Computed values

With EAM (force field), we obtain for trigonal Al₃Cu₂ (P-3m1) ((0001) plane strained biaxially by +1.6%) (remark: without LO-TO splitting) a highest zone-center phonon of 286 cm-1. With PET-MAD-S 1.6 (machine-learned potential), we obtain for orthorhombic ordered Na₀.₅Li₀.₅BH₄ (Amm2) (remark: without LO-TO splitting) a highest zone-center phonon of 2515 cm-1. With PET-OMat-S (machine-learned potential), we obtain for trigonal ordered In₀.₂₅Ga₀.₂₅Al₀.₅P (P3m1) ((0001) biaxial strain, ε∥ = +3%, ε⊥ = 0) (remark: without LO-TO splitting) a highest zone-center phonon of 412 cm-1. Calculations on beta-Si₃N₄ with vdW-DF-cx (remark: without LO-TO splitting) yield a highest zone-center phonon of 1034 cm-1. When Si3N4 (P63/m) is measured, the highest zone-centre phonon is 1047 cm⁻¹ (Raman). Calculations on CdHgSeTe (P3m1) with r2SCAN meta-GGA (remark: without LO-TO splitting) yield a highest zone-center phonon of 172 cm-1. Calculations on a free-standing 2D crystal of BSb with PBEsol+D3(BJ) (remark: without LO-TO splitting) yield a highest zone-center phonon of 728 cm-1. Calculations on cubic TiSrO₃ ((110) plane strained biaxially by +2.4%) with RPBE (remark: without LO-TO splitting) yield a highest zone-center phonon of 496 cm-1. Measurements on unstrained TiSrO3 (cubic perovskite, Pm-3m) find a highest zone-centre phonon of 544 cm⁻¹ (single crystal, 300 K, infrared ellipsometry). Calculations on trigonal ordered Mg₀.₅Cd₀.₅S (P3m1) with DFT-LDA (remark: without LO-TO splitting) yield a highest zone-center phonon of 340 cm-1. With rev-vdW-DF2, we obtain for 1T-SnSe2 (P-3m1) (remark: without LO-TO splitting) a highest zone-center phonon of 234 cm-1. With PBE+D3(BJ), we obtain for monoclinic ordered W₀.₂₅Mo₀.₇₅S₁.₂₅Se₀.₇₅ (Pm) (+6.75% shear deformation between [010] and [001]) (remark: without LO-TO splitting) a highest zone-center phonon of 449 cm-1. Calculations on cubic TaGe (F-43m) with r2SCAN meta-GGA (remark: without LO-TO splitting) yield a highest zone-center phonon of 246 cm-1. Calculations on trigonal GaIn₂As₂Sb (P-3m1) ((0001) plane strained biaxially by -1.6%) with r2SCAN meta-GGA (remark: without LO-TO splitting) yield a highest zone-center phonon of 151 cm-1. Calculations on trigonal Sn₃SeTe₂ (P-3m1) ((0001) plane strained biaxially by -1.5%) with DFT (PBEsol) (remark: without LO-TO splitting) yield a highest zone-center phonon of 146 cm-1. With DFT (PBEsol), we obtain for trigonal Mo₂W (P-3m1) (remark: without LO-TO splitting) a highest zone-center phonon of 241 cm-1. Calculations on wurtzite CdS ((0001) plane strained biaxially by +2.4%) with DFT (PBEsol) (remark: without LO-TO splitting) yield a highest zone-center phonon of 286 cm-1. In the lab, CdS (F-43m) shows a highest zone-centre phonon of 246 cm⁻¹ (film, 4.1 nm, 100 K, in situ resonant Raman). Calculations on cubic CoMo₂ (Fm-3m) with MACE-MPA-0 (machine-learned potential) (remark: without LO-TO splitting) yield a highest zone-center phonon of 160 cm-1. With DFT (PBE), we obtain for a sheet of Sb3GaSe4Te2 (+1.5% biaxial strain in its plane) (remark: without LO-TO splitting) a highest zone-center phonon of 238 cm-1. With Stillinger-Weber (force field), we obtain for trigonal ordered ZnS₀.₆₂₅Se₀.₃₇₅ (P3m1) (remark: without LO-TO splitting) a highest zone-center phonon of 463 cm-1. Calculations on 3R-MoS2 (R3m) with GFN1-xTB (tight binding) (remark: doubtful: it relaxed to a cell whose proportions differ from the given one's by over 8%; without LO-TO splitting) yield a highest zone-center phonon of 403 cm-1. Experiment gives MoS2 (P63/mmc) a highest zone-centre phonon of 470 cm⁻¹ (300 K, infrared reflectivity). Calculations on TaNbP2 (Imm2) (-1% biaxial strain in the (010) plane) with DFT (PBEsol) (remark: without LO-TO splitting) yield a highest zone-center phonon of 406 cm-1. Calculations on orthorhombic ordered Sn₀.₇₅Si₀.₂₅O₂ (Immm) with revPBE (remark: without LO-TO splitting) yield a highest zone-center phonon of 747 cm-1. Calculations on tetragonal GaIn₂P₃ (I-4m2) ((110) plane strained biaxially by -1%) with DFT (PBEsol) (remark: without LO-TO splitting) yield a highest zone-center phonon of 344 cm-1. Calculations on orthorhombic LiNa₅S₆ (Amm2) with PET-OMat-S+D3(BJ) (machine-learned potential) (remark: without LO-TO splitting) yield a highest zone-center phonon of 455 cm-1. Calculations on orthorhombic ordered AlP₀.₂₅As₀.₇₅ (Pmm2) with DFT (PBEsol) (remark: without LO-TO splitting) yield a highest zone-center phonon of 413 cm-1.